Computed values

AgGaSSe (P3m1, no. 156) by PBE+D3(BJ)-ATM => mean atomic volume 24 A^3/atom
ordered MoS₁.₇₅Se₀.₂₅ (P3m1, no. 156), at p = 4 GPa by MACE-MPA-0+D3(BJ) (machine-learned potential) => mean atomic volume 17 A^3/atom
gamma-CuI (F-43m) by PBE+U => mean atomic volume 30 A^3/atom [lab value: volume = 27.74 Å³/atom (diffraction)]
Zr3CN2 (Immm), +1% uniaxial strain along [001] by PBE => mean atomic volume 13 A^3/atom
ordered Si₂.₅Ge₀.₅C₂ (I4̄m2, no. 119), +0.5% [001] uniaxial strain by PBEsol => mean atomic volume 12 A^3/atom
Pb3S2Se (P-3m1) by PBEsol => mean atomic volume 27 A^3/atom
Ti4NbN5 (C2/m), -1% biaxial strain in the (010) plane by SevenNet-l3i5 (machine-learned potential) => mean atomic volume 10 A^3/atom
CdHgAsI (R3m, no. 160), under biaxial strain of +1.5% in the (112̄0) plane by MACE-MPA-0 (machine-learned potential) => mean atomic volume 36 A^3/atom
InGa₃AlSb₅ (R3m, no. 160), under biaxial strain of -2% in the (0001) plane by revTPSS => mean atomic volume 29 A^3/atom
cubic lanthanum aluminate (Pm3̄m, no. 221), at p = 12 GPa by PBE+D4+SOC => mean atomic volume 10 A^3/atom [lab value: LaAlO3 (Pm-3m) at ambient pressure: volume = 11.11 Å³/atom (diffraction)]
NiAuSn₈ (C222, no. 21), under biaxial strain of -1.2% in the (100) plane by SevenNet-l3i5 (machine-learned potential) => mean atomic volume 25 A^3/atom
Si₆C₅Ge (P31m, no. 157) by MACE-MPA-0 (machine-learned potential) => mean atomic volume 12 A^3/atom